Compound, Symmetry, Theory, Calculated VBM–CBM gap [eV], experimental value
Rb2HgSn, Cmcm, HSE06 hybrid DFT, 0.51, -
CsYS2, P63/mmc, HSE06 hybrid DFT, 3.14, -
NaSr2IO6, P21/c, HSE06 hybrid DFT, 4.84, -
HfCoC2, P4/nmm, r2SCAN meta-GGA, 0.00, -
YPtSi, Pnma, DFT (PBEsol), 0.00, -
SrSnN2, I-42d, HSE06 hybrid DFT, 2.19, -
Al3CrO6, R32, r2SCAN+U, 4.06, -
rhombohedral Cr2S3, R-3, r2SCAN meta-GGA, 0.81, "band gap 0.98 eV (powder, UV-Vis absorption)"
TlYSe2, R-3m, HSE06 hybrid DFT, 1.75, -
Mn2FeF6, P42/mnm, r2SCAN+U, 2.82, -
RbInH2, Cmcm, r2SCANh, 1.61, -
CuW3Te2I3, P-1, HSE06 hybrid DFT, 1.27, -
Pb5CuF12, Amm2, r2SCAN meta-GGA, 0.69, -
CsFeBr4, Pnma, r2SCAN+U+rVV10, 2.17, -
Bi2GaO4Br, P4/nbm, HSE06 hybrid DFT, 2.83, -
Na5InSe4, I222, r2SCAN+rVV10, 2.12, -